{"compound": "Ba2Bi2O2TeS2", "space_group": "C2/m", "method": "DFT-PBEsol", "polycrystalline shear modulus in the Voigt-Reuss-Hill approximation [GPa]": 19.76, "isotropic Young's modulus in the Voigt–Reuss–Hill (VRH) scheme [GPa]": 48.30, "highest zone-center phonon frequency of the computed cell [1/cm]": 546.9, "polycrystalline Poisson's ratio ν (Hill average)": 0.222, "longitudinal sound speed in the polycrystalline material [km/s]": 2.936, "aggregate shear-wave velocity V_S [km/s]": 1.755}
{"compound": "Li6Au2IBr3", "space_group": "C2, No. 5", "method": "DFT-PBEsol", "directional harmonic mean hole mass ⟨1/m_h*⟩⁻¹ [mₑ]": 0.658}
{"compound": "WRhNi4", "space_group": "F-43m, No. 216", "method": "r²SCAN+rVV10", "cell volume per atom [Å³ per atom]": 11.5}
{"compound": "LaLuO3", "space_group": "Pnma, No. 62", "system": "-1% biaxial strain in the (001) plane", "method": "DFT-r2SCAN", "remark": "without LO-TO splitting", "highest Γ-point phonon frequency [1/cm]": 645}
{"compound": "LaAu2Zn2", "space_group": "I4/mmm, No. 139", "system": "+1.5% uniaxial strain along [001], other dimensions held", "method": "vdW-DF-cx", "electronic DOS in a window of about ±0.2 eV centered on the Fermi energy [states/eV per atom]": 0.562}
{"compound": "MgHg4Se4Te", "space_group": "I-4m2", "system": "+1.2% biaxial strain in the (001) plane", "method": "DFT-PBEsol", "frequency of the lowest Γ-point optical mode (negative values denote imaginary frequencies) [1/cm]": 16.57}
{"compound": "La2Pt2Al", "space_group": "Immm, No. 71", "method": "DFT-r2SCAN", "frequency of the lowest Γ-point optical mode (negative values denote imaginary frequencies) [1/cm]": 78.54}
{"compound": "V4C3", "space_group": "Cmmm, No. 65", "method": "DFT-PBEsol", "bulk modulus B_0 [GPa]": 261}
{"compound": "IrRhCuSi", "space_group": "F-43m", "method": "DFT-PBEsol", "ΔE_f [eV atom⁻¹]": -0.47}
{"compound": "K3Bi3Te2SSe3", "space_group": "Cm", "method": "PBEsol+D3", "remark": "doubtful: it includes the strain energy of another functional's geometry", "ΔE_f [eV atom⁻¹]": -0.73}
{"compound": "CuAl2-type Fe2B", "system": "at 8 GPa", "method": "v2-sregTM", "electronic DOS in a window of about ±0.2 eV centered on the Fermi energy [states/eV per atom]": 0.600, "spin polarization ratio near the Fermi energy [%]": -14.58, "largest single-site spin moment (m_max) [μ_B]": 2.074, "measured": "Fe2B (tetragonal CuAl2-type, I4/mcm) at ambient pressure: ordered moment 1.9 μB (for Fe)"}
{"compound": "LaHg3Al", "space_group": "I4mm", "method": "MACE-MPA-0 (machine-learned potential)", "ΔE_f [eV atom⁻¹]": -0.32}
{"compound": "CsKGeCl6", "space_group": "F-43m, No. 216", "method": "r²SCAN+D3(BJ)-ATM", "ΔE_f [eV atom⁻¹]": -1.68}
{"compound": "Ba2V2Se2OF2", "space_group": "I4/mmm, No. 139", "system": "+1.5% uniaxial strain along [100]", "method": "DFT-PBEsol", "remark": "not the ground state; doubtful; without LO-TO splitting", "highest Γ-point phonon frequency [1/cm]": 437}
{"compound": "SbTe", "space_group": "I4/mmm, No. 139", "method": "HSEsol", "frequency of the lowest Γ-point optical mode (negative values denote imaginary frequencies) [1/cm]": 63.61}
{"compound": "Ru2B3", "space_group": "P63/mmc, No. 194", "method": "DFT (LDA)", "ΔE_f [eV atom⁻¹]": -0.35}